Within MACE-MPA-0 (machine-learned potential), Be3Mg in P-6m2, hexagonal is found to have a lowest ω_opt(Γ) (< 0 if imaginary) of 173.3 cm^-1.
Within GGA-PBE, LiAgB2C2 in P-3m1, trigonal is found to have a mean atomic volume of 9 Å3/atom.
Within GGA-PBEsol, B1 cesium fluoride is found to have an a of 5.957 Å, a crystal density of 4.772 g/cm^3, an average nearest-neighbor distance ⟨dNN⟩ of 2.979 Å, a distance from fluorine to the closest atom in its first coordination shell of 2.979 Å and a maximum first-shell bond length around fluorine of 2.979 Å. Experimentally, it has a = 6.02 Å (NaCl structure, 293 K) and a density of 4.64 g/cm³ (single crystal).
ScIn2Ga3N6 in P31m, trigonal (on the lattice of ScIn2Al3N6) was studied in GGA-PBEsol, where its electron effective mass m* equals 0.21 m₀.
strontium gallium tantalate (Sr2GaTaO6) in I4/m, tetragonal (-2% uniaxial strain along [001]) was studied in GGA-PBEsol, where its average lateral strain equals 0.702 %.
Within LDA+U, nickel oxide (NiO) in R-3m, rhombohedral is found to have a maximum site-projected spin moment of 1.704 μ_B. When it is measured, the ordered moment is 2 μB (rhombohedral, for Ni, neutron diffraction).
Within PET-OMat-S (machine-learned potential), Au5Ni3Sn8 in P-3m1 is found to have a lowest ω_opt(Γ) (< 0 if imaginary) of 26.92 cm^-1.
PbHgSTe in R3m, rhombohedral was studied in MACE-MPA-0 (machine-learned potential), where its enthalpy of formation equals -0.2 eV atom⁻¹.
Within MACE-MPA-0 (machine-learned potential), Y2Sc2InN5 in P1 (P1 order with 63% unlike pairs) is found to have a mean atomic volume of 13 Å3/atom.
Cu3PS2Se2 in C2, monoclinic was studied in HSE06+D4, where its calculated smallest direct gap equals 1.510 eV.
Within r2SCAN meta-GGA, anatase-type zirconia in I4_1/amd, tetragonal (remark: without LO-TO splitting) is found to have a top zone-centre optical mode of 619 cm^-1. As measured, ZrO2 (monoclinic, P21/c) has a highest zone-centre phonon of 757 cm⁻¹ (highest Raman-active mode, Raman spectroscopy).
Within GGA-PBEsol, In3ScN4 in Pm, monoclinic is found to have a mean atomic volume of 15 Å3/atom.
Within GGA-PBE, Ti4MoCN4 in Imm2 (+0.75% uniaxial strain along [010]) is found to have a maximum first-shell bond length around molybdenum of 2.185 Å and an average lateral strain of -0.134 %.
Within PET-OMat-S (machine-learned potential), akimotoite (magnesium metasilicate) in R-3, rhombohedral (+1% uniaxial strain along [0001]) is found to have a lowest ω_opt(Γ) (< 0 if imaginary) of 258.3 cm^-1.
Within PBE+U, Ag2CoFeF7 in Ima2, orthorhombic is found to have a net magnetization of 0.2 Bohr magnetons per atom.
Within r2SCAN meta-GGA, 51R-silicon carbide is found to have a mean atomic volume of 10 Å3/atom. When it is measured, the volume is 10.34 Å³/atom (51-layer polytype, diffraction).